compound	space group	system	method	remark	result	measured
ordered LaAl₁.₅In₀.₅	Pmm2, orthorhombic	Ge_Al (next to 3 Al), 1 in 12	DFT-PBEsol	-	substitution energy -0.46 eV	-
ScInAl₂O₆	R3, rhombohedral	Sn_Al (site 1 of 2), 1 in 8	DFT-PBEsol	doubtful: it includes the strain energy of another functional's geometry	substitution energy 5.84 eV	-
MoSTe	R3m	-	HSE06@PBE	-	computed band gap 0.72 eV	-
ScInAl₂N₄(11-20) slab	P3m1, trigonal	6.6 Å film	DFT-PBEsol	-	surface energy 1.57 J/m²	-
InGa4Al3SbAs7	Pm	-	DFT-PBE	doubtful: it includes the strain energy of another functional's geometry	formation energy -0.33 eV per atom	-
PtAu(11-20) slab	R-3m, rhombohedral	5.6 Å film	DFT-PBEsol	-	surface energy 1.84 J/m²	-
ordered PtGe₀.₅Si₀.₅	P4mm, tetragonal	neutral Pt_Ge, 32-atom cell	RPBE	-	density of states within about 0.4 eV of the Fermi level 0.217 states/eV per atom	-
byströmite (magnesium antimonate)	-	(100) facet, 9.5 Å film	PBE0@PBE	-	ionization potential 9.94 eV	-
Hf₂ZrCN₂(10-10) slab	P-3m1, trigonal	8.4 Å film	DFT-r2SCAN	doubtful: it includes the strain energy of another functional's geometry	surface energy 2.94 J/m²	-
ordered Ge₁.₅Si₁.₅N₄	R3, rhombohedral	Sb_Ge, 1 in 6	DFT-r2SCAN	-	net spin moment of the cell 0.999 μB; largest spin moment on one atom 0.213 μB	-
GaAl₅P₃As₃	P3m1, trigonal	neutral P_As (site 2 of 3), 48-atom cell	DFT (LDA)	-	computed widest gap near the Fermi level 1.184 eV; computed gap between filled and empty levels 1.184 eV	-
SnSi5	I-4m2	Sb substituting for Sn, 1 in 5	DFT-PBEsol	-	lattice constant a 3.959 Å; mean distance from the doped site to its 4 nearest neighbours 2.574 Å; change in volume per atom -0.349 %	-
SnSi₂	Cm, monoclinic	P_Si (site 6 of 8), 4.17% P	DFT-r2SCAN	-	lattice constant a 13.62 Å; lattice constant b 4.109 Å; lattice constant c 11.58 Å; mean distance from the doped site to its 4 nearest neighbours 2.462 Å; change in volume per atom -0.225 %	-
ordered Mg₀.₅Zn₀.₅O(11-20) slab	R3m, rhombohedral	9.7 Å film	HSE06@PBE	-	computed band gap 3.64 eV	Mg0.5Zn0.5O (alloy): band gap 4.5 eV (film)
t-tellurium	-	neutral V_Te, 27-atom cell, from the pure elements	PBE+D3(BJ)	doubtful	formation energy 0.81 eV	Te (P3121): vacancy formation energy 0.8 eV (single crystal, approximate, from quenched-in acceptor concentration attributed to vacancies, quenching)
ZrPtSi₂	Pmn2₁, orthorhombic	-	WC	doubtful: it includes the strain energy of another functional's geometry	formation energy -0.78 eV per atom	-
HfO2	P42/nmc	(100) surface, 9.0 Å film	PBE0@PBE	-	computed smallest direct gap 5.661 eV	bulk HfO2 (monoclinic, P21/c): smallest direct gap 5.61 eV (powder, 300 K, diffuse reflectance)
SnGeSeTe	R3m	(11-20) surface, 19.1 Å film	r²SCAN+rVV10	-	electron affinity 4.17 eV	-
CdHgZnS₃	P3m1, trigonal	neutral V_S (next to 3 Cd and 1 Hg), under +2% of biaxial strain in the (0001) plane (on the ordered crystal's own axes), 24-atom cell	PBEsol+D3(BJ)	-	computed widest gap near the Fermi level 1.000 eV; computed gap between filled and empty levels 1.000 eV	-
TiNbCN(11-20) slab	R3m, rhombohedral	9.3 Å film	optB86b-vdW	doubtful: it includes the strain energy of another functional's geometry	surface energy 3.17 J/m²	-
Au	Fm-3m	Fe substituting for Au, 1 in 27	PET-OMat-S (machine-learned potential)	-	substitution energy 0.47 eV	-
Cu₂AlGaO₄	P-3m1, trigonal	neutral V_Cu, 32-atom cell, from the pure elements	DFT-PBE	-	formation energy 1.07 eV	-
theta-alumina(110) slab	-	8.5 Å film	DFT (LDA)	-	computed band gap 3.29 eV	bulk Al2O3 (θ, C2/m): band gap 7.4 eV
ordered Ge₀.₆Si₀.₄	Cm, monoclinic	B_Si (next to 3 Ge and 1 Si), 25% B	PW91	-	computed gap between filled and empty levels 0.000 eV	-
Ba₄Si₃GeO₁₂	P1, triclinic	-	MACE-MPA-0 (machine-learned potential)	-	volume 17.1 Å³ per atom	-
CoCu	P6₃/mmc, hexagonal	-	PET-OMat-S (machine-learned potential)	without LO-TO splitting	highest zone-center phonon frequency 267 cm⁻¹	-
FeB-type hafnium monosilicide(010) slab	-	9.4 Å film	rev-vdW-DF2	doubtful	density of states within about 0.2 eV of the Fermi level 0.310 states/eV per atom	-
Heusler Co₂MnSi(110) slab	-	3.9 Å film	DFT (LDA)	-	net magnetic moment 1.04 μB per atom	-
WMoSeSTe₂	-	2D slab	DFT-PBEsol	doubtful: it includes the strain energy of another functional's geometry	energy of mixing from WMoS2Te2 and WMoSe2Te2 as such sheets -2.802 meV/atom	-
IrCu₂Al₃(100) slab	Cmmm, orthorhombic	4.2 Å film	DFT-PBE	doubtful: it includes the strain energy of another functional's geometry	surface energy 1.22 J/m²	-
Mn₃Co₃AsSb₂	P-62m, hexagonal	-	MACE-MPA-0 (machine-learned potential)	-	elastic constant C44 46.52 GPa; highest zone-centre vibration of the computed cell 271.5 cm⁻¹	-
WMoTe2Se2	-	sheet	DFT-PBEsol	-	ionization potential 4.96 eV	-